Calculated properties

SrVF₆ (space group R-3m), (11-20)-plane biaxial strain: +1% by DFT-HSE06 → strain normal to the (11-20) plane -1.868 %
CdLa2SiO6 (space group R-3), on the lattice of MgLa2SiO6 by DFT-HSE06 → theoretical smallest direct gap 6.210 eV
CsCdTlCl₆ (space group P312), (0001)-plane biaxial strain: -0.75% by DFT-r2SCAN → volume 34.8 Å³/atom
Ga₂Se₂Te (space group R-3m), fixed Sb₂Se₂Te cell by DFT-HSE06 → theoretical band gap 0.00 eV
PtMn (space group Pm-3m) by LAK (remark: not the ground state) → volume 15.7 Å³/atom; vs experiment: PtMn (P4/mmm): volume 14.66 Å³/atom (diffraction)
MgZn₂SeTeS (space group Cm) by DFT-r2SCAN → energy of formation -0.95 eV/atom
InGa₂AlSb₄ (space group Amm2) by DFT-HSE06 → volume 30.5 Å³/atom
LaIrP (space group I4₁md) by optB88-vdW → energy of formation -1.21 eV/atom
Al₅As₃Bi₂ (space group R3m) by MACE-MPA-0 (machine-learned potential) → shear modulus (Hill average) 22.30 GPa, Young's modulus (Hill average) 59.10 GPa, elastic constant C11 87.24 GPa, elastic constant C12 39.10 GPa, elastic constant C13 37.90 GPa, elastic constant C33 103.2 GPa
AlAsO₄ (space group I-4), +3% equibiaxial strain in (001), other strain components zero by DFT-HSE06 (remark: doubtful: two programs disagree under PBEsol) → shortest distance from O to its first shell of neighbours 1.675 Å
LiNbTe2 (space group P63/mmc) by DFT-r2SCAN (remark: without LO-TO splitting) → top optical phonon 333 cm-1
Ti₃Mo₂Si₃C₈ (space group P3m1) by PET-OMAD-S (machine-learned potential) → bulk modulus 189 GPa
tetragonal Bi₂Pd by DFT-r2SCAN → density of states within about 0.2 eV of the Fermi level 0.426 states/eV per atom, mean Fermi velocity 8.385 10⁵ m/s
MgLa2GeO6 (space group C2/m) by DFT-PBEsol → volume 11.6 Å³/atom
SnZn₄S₅ (space group Imm2) by DFT-PBEsol → energy of formation -0.66 eV/atom
InAl₃PAs₃ (space group Pmm2) by DFT-r2SCAN → static permittivity 11.0
ZrPdAl (space group P6₃/mmc), fixed ZrNiAl cell by DFT-r2SCAN → phonon-limited resistivity at 300 K 25.0 μΩ cm
SrMg2PAs (space group P3m1) by vdW-DF3-opt1 → energy of formation -1.03 eV/atom
scheelite LuVO₄, (110)-plane biaxial strain: -1.2% by DFT-PBEsol → energy relative to the unstrained cell 2.228 meV/atom, mean in-plane stress, positive in tension -2.606 GPa
Ti₃S₃Se₂Te (space group R3), +3.6% strain along [0001], no Poisson relaxation by rVV10 (remark: without LO-TO splitting) → top optical phonon 338 cm-1
Cs₂YSbTe₄ (space group P2/m) by DFT-PBEsol → bulk modulus 29 GPa
MoNi₂ (space group C2/c) by AM05 → density of states within about 0.2 eV of the Fermi level 0.818 states/eV per atom
Al2BiSe (space group R-3m) by DFT-HSE06 → density of states within about 0.2 eV of the Fermi level 0.288 states/eV per atom, shear modulus (Hill average) 25.23 GPa, Young's modulus (Hill average) 66.78 GPa, elastic constant C11 97.75 GPa, elastic constant C12 48.35 GPa, elastic constant C13 46.34 GPa
NaGeAs (space group R3m) by PET-OMat-S (machine-learned potential) → volume 24.3 Å³/atom
VMo₂AlN₄ (space group P3m1) by DFT-PBEsol → density of states within about 0.2 eV of the Fermi level 0.495 states/eV per atom, elastic constant C11 301.4 GPa, elastic constant C12 285.7 GPa, elastic constant C13 166.8 GPa, elastic constant C33 390.9 GPa, elastic constant C44 48.29 GPa
W₄AlGa (space group Cmmm) by RPA@r2SCAN → energy of mixing from W2Al and W2Ga in the I4/mmm structure 3.212 meV/atom
In2Au4PBi (space group I4/mmm) by AM05 (remark: doubtful: it includes the strain energy of another functional's geometry) → energy of formation 0.05 eV/atom
Pb₅S₄Se (space group C2/m), fixed Ca₅S₄Se cell by DFT-PBEsol (remark: without LO-TO splitting) → top optical phonon 258 cm-1
CsK₃H₄O₄ (space group P1) by TASK (remark: doubtful) → hole mass (harmonic mean over directions) 3.102 m_e
GaN (space group R3m), (0001)-plane biaxial strain: +1.6% by DFT-r2SCAN → lowest optical phonon at the zone centre (negative if imaginary) 91.10 cm⁻¹, mean electronic relative permittivity 5.605, long-wavelength refractive index (mean over directions) 2.367; vs experiment: unstrained GaN (P63mc): electronic permittivity 5.3; unstrained GaN (wurtzite, P63mc): refractive index 2.6 (at 360 nm, near band-gap wavelength)
MgAu2Sn (space group Pm) by DFT-HSE06 → theoretical band gap 0.00 eV
Nb₄C₂SeSTe₂ (space group Cm) by HSE06+D3(BJ) → density of states within about 0.4 eV of the Fermi level 0.166 states/eV per atom, energy of mixing from Nb2CSTe and Nb2CSeTe in the P3m1 structure 1.222 meV/atom